Computed values

MS1 run on Sn3Si5 [R3m], P = 2 GPa finished: volume = 24.8 Å³ per atom
DFT (LDA) run on MgSc2SnN4 [I-42m] finished: volume = 13.9 Å³ per atom
vdW-DF3-opt2 run on RuIr3 [I4/mmm] finished: volume = 14.1 Å³ per atom
optB88-vdW run on hcp Hf finished: volume = 22.1 Å³ per atom [experiment: volume 22.35 Å³/atom (diffraction)]
WC run on TaP2 [Immm] finished: volume = 15.9 Å³ per atom
DFT-PBEsol run on Cu2InGaSe4 [I-4], -1% uniaxial deformation along [110] finished: volume = 22.7 Å³ per atom
MEAM (force field) run on Si5C [P3m1], P = 2 GPa finished: volume = 16.6 Å³ per atom
MACE-MPA-0 (machine-learned potential) run on AgCuCdSiS4 [I-4] finished: volume = 21.2 Å³ per atom
DFT-PBEsol run on MgLu2GeO6 [R3] finished: volume = 11.1 Å³ per atom
DFT-PBEsol run on Mg2Zn2HfSnO8 [C2/m] finished: volume = 11.5 Å³ per atom
hybrid DFT (HSE06) run on La2Rh [R-3m], (0001) plane strained biaxially by -2.4% finished: volume = 32.4 Å³ per atom
DFT (r2SCAN) run on Zn4Pd2GaAl [P-6m2] finished: volume = 15.4 Å³ per atom
DFT (r2SCAN) run on Zn4SSe2Te [Pmm2] finished: volume = 23.3 Å³ per atom
r2SCAN+SOC run on V2MoRu [P4/mmm] finished: volume = 13.8 Å³ per atom
DFT (LDA) run on TaPt [P4/nmm] finished: volume = 16.2 Å³ per atom
hybrid DFT (HSE06) run on TeO2 [Fdd2], P = 5 GPa finished: volume = 14.3 Å³ per atom [experiment: TeO2 (P41212) at ambient pressure: volume 14.70 Å³/atom (diffraction)]